Simulation summary

At the PBEsol+DMFT level, NaMnPO₅ (#2) (shear strain of +4.5% between the [001] and [010] directions) shows a largest paramagnetic-state d-shell local moment at long times of 2.888 μ_B and a largest instantaneous d-shell moment m_inst of 3.086 μ_B.
According to PET-OMat-S (machine-learned potential), VCu8 (I4/mmm) (remark: without LO-TO splitting) has an ω_max(Γ) of 252 cm-1.
According to r2SCAN, cobalt monosulfide (#131) has a mean atomic volume of 14.7 Å^3/atom. When CoS (P63/mmc) is measured, the volume is 12.66 Å³/atom (diffraction).
According to r2SCAN, CrVHfN₃ (#156) has a density of states within about 0.2 eV of the Fermi energy of 0.419 states/eV per atom, a spin polarisation of the electronic states near the Fermi level of 15.76 % and a maximum atom-resolved spin moment of 2.348 μ_B.